crystal & symmetry & case & theory & remark & result & measured \\
\hline
CsNdS2 & P63/mmc & +3% biaxial strain in the (0001) plane & GGA-PBEsol & - & maximum atom-resolved spin moment 2.924 Bohr magnetons; energy difference ΔE with respect to the unstrained lattice 12.11 meV per atom; mean in-plane stress σ_∥ (positive = tensile) 2.207 GPa & - \\
YGdO2F2 & C2/m, No. 12 & - & BEEF-vdW & - & maximum atom-resolved spin moment 6.759 Bohr magnetons & - \\
Ba2LaRuO6 & R-3 & +2% uniaxial strain along [11-20], other dimensions held & optB88-vdW & not the ground state & maximum atom-resolved spin moment 1.963 Bohr magnetons & unstrained Ba2LaRuO6 (P-1): ordered moment 1.96 μB (powder, for Ru, neutron diffraction) \\
BaNi2Ti2O7 & I4/mmm & - & r2SCAN meta-GGA & not the ground state & maximum atom-resolved spin moment 1.670 Bohr magnetons & - \\
AgMoFr2Cl6 & Fm-3m, No. 225 & same cell size and shape as Fr2MoAgBr6 & optB88-vdW & - & maximum atom-resolved spin moment 2.550 Bohr magnetons & - \\
MoNaCsCl6 & P312, No. 149 & +2.4% (0001) biaxial strain & HSE06 hybrid DFT & - & maximum atom-resolved spin moment 1.712 Bohr magnetons & - \\
gadolinium pyrosilicate (Gd2Si2O7) & C2/m, No. 12 & -0.75% (100) biaxial strain & GGA-PBEsol & - & maximum atom-resolved spin moment 6.859 Bohr magnetons; energy difference ΔE with respect to the unstrained lattice 0.786 meV per atom; mean in-plane stress σ_∥ (positive = tensile) -1.260 GPa & - \\
NiGaO3 & P63/mmc & +1% biaxial strain in the (11-20) plane, other dimensions held & HSEsol & - & maximum atom-resolved spin moment 1.025 Bohr magnetons; energy difference ΔE with respect to the unstrained lattice -39.03 meV per atom; mean in-plane stress σ_∥ (positive = tensile) 1.353 GPa & - \\